DFT results

Q: What does B3LYP give for alpha-Ta?
A: The atomic volume is 18.5 Å³ per atom.
Measurements on it find a volume of 18.01 Å³/atom (diffraction).

Task: estimate the SCAN result for hexagonal CrH [P63/mmc].
Answer: atomic volume 7.6 Å³ per atom

Task: estimate the PBE+D3 result for CaC2 [I4/mmm, #139].
Answer: atomic volume 15.6 Å³ per atom
When CaC2 (P-1) is measured, the volume is 16.32 Å³/atom (diffraction).

Task: estimate the r²SCAN+rVV10 result for Na2CdSnS4 [C2, #5].
Answer: atomic volume 25.9 Å³ per atom

Q: What does PBE+D3 give for PbBrF [P4/nmm, #129]?
A: The atomic volume is 22.3 Å³ per atom.
When it is measured, the volume is 22.10 Å³/atom (diffraction).

Q: What does PBE0 give for RbPb2Cl5 [P2_1/c, #14]?
A: The atomic volume is 29.5 Å³ per atom.

Task: estimate the revTPSS result for demicheleite-(Cl) (BiSCl).
Answer: atomic volume 26.9 Å³ per atom
When it is measured, the volume is 25.33 Å³/atom (diffraction).

Q: What does rev-vdW-DF2 give for CuHg(SeO3)2 [P2_1/c, #14]?
A: The atomic volume is 14.8 Å³ per atom.
Experiment gives it a volume of 14.51 Å³/atom (293 K, diffraction).

Task: estimate the vdW-DF-cx result for siderite (FeCO3).
Answer: atomic volume 9.5 Å³ per atom
In experiments on FeCO3 (R-3c), the volume is 9.75 Å³/atom (diffraction).

Task: estimate the HSE06+D3 result for Ca2InNbO6 [P2_1/c, #14].
Answer: atomic volume 12.1 Å³ per atom
Experimentally, it has a volume of 12.52 Å³/atom (diffraction).

Q: What does LAK give for PdCrO2 [R-3m]?
A: The atomic volume is 11.8 Å³ per atom.

Q: What does HSE06 hybrid DFT give for CsHoZnTe3 [Cmcm]?
A: The atomic volume is 36.9 Å³ per atom.
Measurements on it find a volume of 35.31 Å³/atom (153 K, diffraction).